Simulation summary

crystal  symmetry  system  theory  remark  result  experimental value
niobium  -  -  GGA-PBEsol  -  volume 17.4 Å³/atom  volume 18.56 Å³/atom (diffraction)
GaAlO3  Cc, No. 9  N replacing O (NO) (next to 1 Al and 2 Ga), on 1 of 24 sublattice sites  HSE06@PBE  doubtful  computed widest gap near the Fermi level 3.085 eV  GaAlO3 (alloy, R-3c): band gap 6.45 eV (film, XPS energy-loss onset)
hcp strontium  -  (10-10)-oriented surface, t_film = 7.2 Å  GGA-PBEsol  -  work function 2.58 eV  Sr (Fm-3m): work function 2.74 eV (mean of literature values, surface cleanliness less certain)
WMoSeTe3  P3m1, No. 156  Bi replacing Te (BiTe) (site 1 of 3), on 1 of 12 sublattice sites  rev-vdW-DF2  doubtful  substitution energy 1.42 eV  -